Compound; Space group; System; experiment; Theory; Result
HgTlPt2Mg2Si2; P3m1, no. 156; (0001) plane strained biaxially by +1.6%; -; DFT-PBE; cell volume per atom 21 Å^3/atom
Nb5N6; P63/mcm; -1.5% biaxial strain in the (0001) plane; unstrained Nb5N6 (P63/mcm): a = 5.193, c = 10.38 Å (diffraction); DFT-r2SCAN; "length of lattice vector a 5.131 Å; c-axis lattice parameter 10.50 Å; theoretical density 7.611 g/cm3; average distance from each atom to its closest neighbor 2.138 Å; minimum distance from N to its nearest neighbors 2.126 Å; longest N–X distance (X = first-shell neighbor) 2.181 Å"
A15 AuNb3; -; -; -; DFT-PBEsol; mean density of states in a window of roughly ±0.2 eV centred on EF 1.384 states/eV per atom
Mn2Ca3O8; R-3m, no. 166; -; -; DFT-r2SCAN; cell volume per atom 12 Å^3/atom